[r²SCAN] Pd3Ti3Ge2Si in P-62m: lattice constant a = 6.562 Å, lattice constant c = 3.672 Å, density = 7.713 g/cm³, mean distance to the nearest neighbour = 2.550 Å, shortest distance between two atoms = 2.471 Å
[GGA-PBEsol] ZrPdAs2(100) in P4/nmm, 7.7 Å thick film: theoretical band gap = 0.00 eV
[BLYP] SnSi3 in P3m1, aluminum replacing tin (Al_Sn) (site 2 of 2), 1/8 substitution: density of states within about 0.4 eV of the Fermi level = 0.099 states/eV per atom
[HSE06+D3] RhSeI in P21/m: volume = 25.7 Å³/atom
[DFT-LDA] Cs2MgCl4 in I4/mmm: theoretical band gap = 4.96 eV
[HSE] Pb8S5Se3 in Pm, neutral lead on the sulfur site (Pb_S) (site 1 of 5), 32-atom simulation cell, with respect to the elemental phases (remark: doubtful: it includes the strain energy of another functional's geometry): formation energy = 3.36 eV
[DFT-LDA] Rb3OI in P63/mmc, neutral iodine-site vacancy (V_I), 30-atom simulation cell (remark: doubtful: the run may have ended in a false, metastable or unconverged electronic or spin state): theoretical widest gap near the Fermi level = 0.467 eV, theoretical gap between filled and empty levels = 0.000 eV
[r²SCAN] hexagonal Gd2O3 in P-3m1, niobium replacing gadolinium (Nb_Gd), 1/12 substitution (remark: doubtful): theoretical widest gap near the Fermi level = 2.752 eV, theoretical gap between filled and empty levels = 1.218 eV [experimental value: undoped Gd2O3 (bixbyite, Ia-3): band gap 5.3 eV]
[GGA-PBEsol] AlGaPt2Sr in I-4m2: volume = 19.6 Å³/atom
[HSE06+D3(BJ)] TaS4 in C2/c, antimony replacing sulfur (Sb_S) (site 4 of 4), 3.12% Sb substitution: theoretical widest gap near the Fermi level = 0.489 eV, theoretical gap between filled and empty levels = 0.000 eV
[GGA-PBEsol] KRb4F5 in I4/mmm: electron effective mass = 0.48 m_e
[HSE] ZrNiCuAl in P-3m1, Hg substituting for Al (next to 6 Ni), 1 in 8: density of states within about 0.4 eV of the Fermi level = 0.435 states/eV per atom
[SCAN] Ge5Si in P-62m (remark: doubtful: it includes the strain energy of another functional's geometry): formation energy = 0.03 eV/atom
[PET-MAD-S 1.6+D3(BJ) (machine-learned potential)] Pt2ZrS2Se4 in Cm, freestanding sheet, number of layers: 1: cleavage energy = 0.44 J/m2
[GAM] MoZnF6(11-20) in R-3, 13.0 Å thick film: magnetic moment = 0.25 μB/atom
[HISS] SnZnCu2S4 in I-42m, chromium replacing copper (Cr_Cu), 1/8 substitution: theoretical widest gap near the Fermi level = 0.734 eV, theoretical gap between filled and empty levels = 0.734 eV, net spin moment of the cell = 5 μB, largest spin moment on one atom = 3.978 μB
[GGA-PBEsol] Ta2N in P-31m: formation energy = -1.05 eV/atom [experimental value: formation enthalpy -270.7 kJ/mol (298.15 K, combustion bomb calorimetry)]
[LDA+U] CrOCl in Pmmn: largest spin moment on one atom = 2.907 μB
[MGGAC] SnTlFe2O6 in R3, silicon replacing tin (Si_Sn), 1/4 substitution: largest spin moment on one atom = 4.069 μB
[PBEsol+DMFT] Ga2V6C(101) in I4/mmm, 4.4 Å thick film: largest lasting moment of a d shell in the paramagnet = 0.591 μB, largest instantaneous moment of a d shell = 2.023 μB, mass enhancement of the quasiparticles = 1.475
[HISS] MoV(010) in Pmmn, 13.0 Å thick film: work function = 4.82 eV
[DFT-LDA] Al6Zn2Ni in P-62m: density of states within about 0.2 eV of the Fermi level = 0.297 states/eV per atom
[r²SCAN] TaMo in P4mm, neutral Mo vacancy (next to 9 Mo and 5 Ta), 24-atom cell: density of states within about 0.4 eV of the Fermi level = 0.850 states/eV per atom
[GGA-PBEsol] Pt2ZrMg3 in Pmc21: volume = 18.4 Å³/atom
[PBEsol+SOC] AlGa3P3As in Pmm2, neutral gallium-site vacancy (V_Ga) (site 3 of 3), 32-atom simulation cell: largest spin moment on one atom = 0.147 μB, largest orbital moment on one atom, in size = 0.001 μB
[rMS-RPBEl] GeSiC2 in Ama2, (100) surface, 7.9 Å film: theoretical smallest direct gap = 0.232 eV
[HSE12s+SOC] Al2GaInO6(001) in C2/c, 10.4 Å thick film (remark: doubtful: it includes the strain energy of another functional's geometry): surface energy = 1.14 J/m2
[r2SCAN+D3(BJ)] ScRbO2(110) in I-42d, 4.2 Å thick film: electron affinity = 1.37 eV
[r²SCAN] Ag6Pd2Pt(100) in C2/m, 8.4 Å thick film: work function = 4.30 eV
[SevenNet-0 (machine-learned potential)] Ga2Ni4YLa in P-6m2, zinc replacing nickel (Zn_Ni) (next to 3 Ga, 1 La, 3 Ni and 3 Y), 1/16 substitution: substitution energy = 0.15 eV
[GGA-PBEsol] CaH2F4 in Fddd, neutral fluorine-site vacancy (V_F), 28-atom simulation cell, with respect to the elemental phases: formation energy = 6.44 eV
[r²SCAN] AlNi3 in P63/mmc, neutral aluminum on the nickel site (Al_Ni), Ni-rich case, periodic cell with 24 atoms: formation energy = 0.75 eV